How well do first-principles methods describe Heusler ZrCu2Al (Fm-3m)?

Lattice constant a. Calculations give 6.175 Å with PBEsol, 6.252 Å with PBE and 6.203 Å with r2SCAN. In the lab it is 6.216 Å.